1. LiSrTiH₆ (space group F4̄3m, no. 216), Ti-site Sn, substituted fraction x = 1/4: DFT-PBEsol cell length a 7.567 Å, average distance from the dopant site to its 6 nearest neighbors 1.857 Å, volume change per atom 0.016 %
2. B20 cobalt monosilicide (space group P2₁3, no. 198), Si-site Zn, substituted fraction x = 1/16: DFT-PBE cell length a 4.454 Å, average distance from the dopant site to its 13 nearest neighbors 2.585 Å, volume change per atom 0.874 %
3. ordered Sn₀.₅Ge₀.₅Se (space group P2₁/m, no. 11): rev-vdW-DF2 cell length a 4.441 Å, cell length b 4.044 Å, c lattice constant 11.40 Å, density 5.667 g/cm^3, average nearest-neighbor distance 2.653 Å, interaxial angle β in the conventional cell 90.61 degrees
4. Föppl-structure lithium peroxide: DFT-PBE cell length a 3.159 Å, c lattice constant 7.698 Å; vs measured: a = 3.183, c = 7.726 Å (diffraction)
5. IrSbS (space group Pmn2₁, no. 31), S-site B, substituted fraction x = 1/8: DFT (LDA) cell length a 3.782 Å, cell length b 4.879 Å, c lattice constant 6.029 Å, average distance from the dopant site to its 4 nearest neighbors 2.384 Å, volume change per atom -1.322 %
6. ordered GaP₀.₅As₀.₂₅Sb₀.₂₅ (space group I4̄, no. 82): DFT-PBEsol cell length a 5.663 Å, c lattice constant 11.27 Å
7. CrZrO3 (space group Pnma), N substituting for O (2-fold site), 4.17% N: DFT-r2SCAN (remark: not the ground state) cell length a 5.335 Å, cell length b 8.974 Å, c lattice constant 4.878 Å, average distance from the dopant site to its 2 nearest neighbors 2.082 Å, volume change per atom -2.177 %
8. ordered TaW₀.₅Mo₀.₅Al₆ (space group Pmmm, no. 47): DFT-PBEsol cell length a 3.819 Å, cell length b 7.632 Å, c lattice constant 8.385 Å, density 6.561 g/cm^3, average nearest-neighbor distance 2.699 Å, average distance between Ta and its 12 nearest neighbours 2.803 Å
9. In₂GaAsSb₂ (space group P3m1, no. 156), In-site Pb (next to 4 Sb), x_Pb = 8.33%: DFT-PBEsol cell length a 4.439 Å, c lattice constant 21.67 Å, average distance from the dopant site to its 4 nearest neighbors 2.892 Å, volume change per atom 1.100 %
10. LiPt₇ (space group Fm3̄m, no. 225), Pt-site Cu (next to 2 Li and 10 Pt), substituted fraction x = 1/28: DFT-PBEsol cell length a 7.732 Å, average distance from the dopant site to its 12 nearest neighbors 2.712 Å, volume change per atom -0.576 %
11. AgAuY₂O₄ (space group P6̄m2, no. 187), Y-site Sn, substituted fraction x = 1/8: DFT-PBEsol cell length a 3.496 Å, c lattice constant 12.15 Å, average distance from the dopant site to its 6 nearest neighbors 2.198 Å, volume change per atom -0.491 %
12. NaCoZr₂F₁₁ (space group C2/m, no. 12), F-site O (site 5 of 5), x_O = 9.09%: DFT-r2SCAN cell length a 9.029 Å, cell length b 6.806 Å, c lattice constant 7.494 Å, average distance from the dopant site to its 2 nearest neighbors 1.939 Å, volume change per atom -3.133 %